DFT results

K3SI (Pm-3m); r2SCAN+rVV10; volume per atom 42 Å^3/atom
Si4As2O11 (Cm); r2SCAN+rVV10; volume per atom 16 Å^3/atom
Mg4CdS5 (I4/m); r2SCAN+rVV10; volume per atom 18 Å^3/atom
BiNi2ScY4 (I4/mcm, no. 140); r2SCAN; volume per atom 24 Å^3/atom
LaO4RbTi (P4/nmm, no. 129); r2SCAN; volume per atom 15 Å^3/atom
AuMn5Sn2 (P4/mmm, no. 123); r2SCAN; volume per atom 17 Å^3/atom
LiCl (P63/mmc); r2SCAN0; volume per atom 16 Å^3/atom [experimental value: LiCl (Fm-3m): volume = 17.00 Å³/atom (diffraction)]
cubic Cl3CsSn; r2SCAN; volume per atom 34 Å^3/atom [experimental value: volume = 33.35 Å³/atom (diffraction)]